Simulation summary

Compound; Symmetry; System; Theory; Calculated min. direct gap [eV]; experimental value
ordered Cd0.5Zn0.5O; #156; -; DFT-HSE06; 1.237; -
scheelite-type AgTcO4; I41/a; +1% uniaxial strain along [001]; DFT-HSE06; 2.943; -
Pb3GeO4; Cm; on the lattice of Sn3GeO4; vdW-DF2; 1.726; -
ordered SnS1.25Se0.75; -; freestanding sheet, in-plane uniaxial ε = +1%, ⊥ shortest lattice translation, other dimensions kept constant; HSEsol; 1.742; -
SnGe2C3; Imm2; on the lattice of SnSi2C3; rVV10; 1.711; -
CuGa5Se8; #111; -1.2% [110] uniaxial strain; DFT-PBEsol; 0.495; -
Y2TaAsO8; #8; -; DFT-HSE06; 4.825; -
tetragonal BaTiO3; P4mm; -0.5% biaxial strain in the (100) plane; WC; 2.115; unstrained BaTiO3 (P4mm): smallest direct gap = 3.05 eV (298 K, optical absorption)
ordered Ga0.75Al0.25N; #8; +2.4% [001] uniaxial strain; PBEsol+D3(BJ); 2.337; Ga0.75Al0.25N (alloy, P63mc): band gap = 3.95 eV (film, 106 nm, 300 K, spectroscopic ellipsometry)
hexagonal lanthanum sesquioxide; #164; -; DFT-PBEsol; 3.859; La2O3 (C-form, Ia-3): optical gap = 5.6 eV (film, onset of strong absorption, UV absorption edge)
Ge2SiN4; Imma; -; DFT-r2SCAN; 2.874; -
WMoS4; -; sheet; DFT-PBEsol; 1.696; -